Benchmark for monoclinic SiAs

### Band gap
| source | value | notes |
|---|---|---|
| LDA | 0.56 eV | calculated |
| GW (G0W0 from r2SCAN) | 1.76 eV | calculated |
| SCAN+rVV10 | 1.15 eV | calculated |
| rev-vdW-DF2 | 0.89 eV | calculated |
| r2SCAN+D3(BJ)+SOC | 1.17 eV | calculated |
| HSE06 | 1.53 eV | calculated |
| r2SCAN+D3(BJ) | 1.17 eV | calculated |
| r2SCAN+rVV10 | 1.16 eV | calculated |
| rVV10 | 0.81 eV | calculated |
| optB86b-vdW | 0.90 eV | calculated |
| DD-PBE0 | 1.41 eV | calculated |
| r2SCAN | 1.47 eV | calculated |
| HSE06+D3(BJ) | 1.19 eV | calculated |
| HSE06+D3 | 1.17 eV | calculated |
| experiment | 1.45 eV | powder, diffuse reflectance |

### Density
| source | value | notes |
|---|---|---|
| r2SCAN | 3.54 g/cm³ | calculated |
| r2SCAN+rVV10 | 3.74 g/cm³ | calculated |
| r2SCAN+D3(BJ) | 3.776 g/cm³ | calculated |
| HSE06+D3 | 4.04 g/cm³ | calculated |
| optB86b-vdW | 3.76 g/cm³ | calculated |
| experiment | 3.76 g/cm³ | - |